Computed values

When orthorhombic CoGeMn is calculated with PBEsol+SOC, the density of electronic states g(E) within roughly 0.4 eV on either side of the Fermi level is 0.645 states/eV per atom, the largest atomic spin magnetic moment is 2.987 μ_B and the maximum absolute local orbital moment is 0.041 μ_B. Experimentally, it has an ordered moment of 3.54 μB (for Mn, 1.2 K, neutron powder diffraction).

When In3Ga3P2SbAs3 [P1] is calculated with MACE-MPA-0+D3(BJ) (machine-learned potential), the average volume per atom is 25.7 Å^3/atom.

We ran HSEsol on a (100) slab of ordered Rb₀.₅Li₀.₅Cl [Cmcm] (4.1 Å thick film) and found that its EA is 1.59 eV.

We ran DFT-PBEsol on substitutional phosphorus on the selenium site in S₂Sc₂Se [Immm] (substitution level 1/7) and found that its theoretical E_gap (HOMO-LUMO) is 0.124 eV.